First-principles data

At the PBEsol level, ZnCdSi2O6 [Cm] (+1.5% (010) biaxial strain) shows a computed E_gap of 1.2 eV.

According to GLLB-SC, an ultrathin sheet of Pb3GeSSe2Te (+0.75% uniaxial strain along the shortest lattice vector) has a computed E_gap of 1.8 eV.

At the HSE06@PBE level, InGaAl2N4 [Pm] (+2.4% (010) biaxial strain) shows a computed E_gap of 2.5 eV.

According to PBE, SrScSn2Si2 [Amm2] (biaxially strained by -1.5% in the (001) plane, cell otherwise fixed) has a computed E_gap of 0.0 eV.

At the PBE level, cubic CaF2 (biaxially strained by -3% in the (001) plane, cell otherwise fixed) shows a computed E_gap of 7.7 eV. When unstrained CaF2 (Fm-3m) is measured, the optical gap is 11.11 eV (single crystal, synchrotron normal-incidence reflectance).

According to MS2, rock-salt ZrO has a computed E_gap of 0.0 eV.

According to GW (G0W0 from PBE), ordered GaSe0.75S0.25 [P3m1] has a computed E_gap of 1.7 eV.

At the HSE06@PBE level, BaHfO2F2 [R3m] shows a computed E_gap of 6.4 eV.

According to LAK, La4N2O3 [P-6m2] (at 4.5 gigapascals) has a computed E_gap of 0.4 eV.

At the GW (G0W0 from PBE) level, W2S3Se [P3m1] shows a computed E_gap of 1.3 eV.

At the optB88-vdW level, ZrNb5N6 [Cmmm] shows a computed E_gap of 0.0 eV.

At the LDA level, InGa3B4O12 [R32] (biaxially strained by -2.4% in the (0001) plane, cell otherwise fixed) shows a computed E_gap of 2.5 eV.

According to PBE, ScN [P6_3/mmc] (starting prototype: NiAs) (remark: doubtful: the gap is so narrow that the bands may be crossed or inverted) has a computed E_gap of 0.0 eV. Experiment gives ScN (Fm-3m) a band gap of 0.9 eV.

At the r2SCAN level, LaAlO3 [P3m1] shows a computed E_gap of 2.8 eV. In experiments on LaAlO3 (R-3c), the band gap is 5.6 eV (single crystal, optical measurement).

According to PBE+D3(BJ), BaCd2P2 [P-3m1] (biaxially strained by -2.4% in the (0001) plane, cell otherwise fixed) has a computed E_gap of 0.8 eV. When unstrained BaCd2P2 (P-3m1) is measured, the band gap is 1.46 eV (powder, photoluminescence).

According to HSE06, aktashite (Cu6Hg3As4S12) (+1% uniaxial strain parallel to [0001]) has a computed E_gap of 1.2 eV.

At the PBE level, rock-salt PbTe (-2% uniaxial strain parallel to [001]) shows a computed E_gap of 0.8 eV. In the lab, unstrained PbTe (NaCl type, Fm-3m) shows a band gap of 0.29 eV (at L).

According to PBE+SOC, a sheet of BiSbSTe2 has a computed E_gap of 0.6 eV.

At the GFN1-xTB (tight binding) level, GeSi2N4 [Cc] (-2.25% biaxial strain in the (001) plane, other dimensions held) shows a computed E_gap of 4.1 eV.

According to HSE06, an ultrathin sheet of Bi2InSbTe6 (isotropic in-plane strain of +0.5%) (remark: doubtful: the step to a band edge, which was taken from another method's bands, may not hold here) has a computed E_gap of 1.1 eV.

According to HSE06, ordered In0.5Al0.5P [P3m1] (33% unlike-species pairs, P3m1 ordering) has a computed E_gap of 2.0 eV. When In0.5Al0.5P (zincblende random alloy, F-43m) is measured, the smallest direct gap is 2.6 eV (film, low-temperature optical absorption).

At the vdW-DF-cx level, Ni3ISn2N [R3m] (-0.5% uniaxial strain along [1-100]) shows a computed E_gap of 0.0 eV.

According to HSE06, Sc2GaAlO6 [P-6m2] (-3% biaxial strain in the (0001) plane) has a computed E_gap of 5.4 eV.

At the PBE0@PBE level, Al2AsN [Cm] shows a computed E_gap of 2.8 eV.

According to GW (G0W0 from PBE), ordered Sn0.125Ge0.125Si0.75 [P-42m] has a computed E_gap of 0.6 eV.

At the HSE06@PBE level, ZrO2 [Pca2_1] (-3% uniaxial strain parallel to [010]) shows a computed E_gap of 5.8 eV. Measurements on unstrained ZrO2 (P21/c) find a band gap of 5.5 eV.

At the GW (G0W0 from PBE) level, h-BN (+3% uniaxial strain parallel to [1-100]) shows a computed E_gap of 4.9 eV. Experimentally, unstrained BN (hexagonal, P63/mmc) has a band gap of 5.96 eV.

According to r2SCAN, FeCoPdNi [Pmmm] (-3% uniaxial strain parallel to [100]) has a computed E_gap of 0.0 eV.

At the r2SCAN+rVV10 level, Sn5S2Se3 [R-3m] shows a computed E_gap of 0.0 eV.

At the PBE level, TiRuSi [Pnma] (+3% shear strain between [001] and [010]) shows a computed E_gap of 0.0 eV.

At the PBEsol level, CdSnO2Se [P4/mmm] shows a computed E_gap of 0.0 eV.

According to PBE, VTaCN [P3m1] has a computed E_gap of 0.0 eV.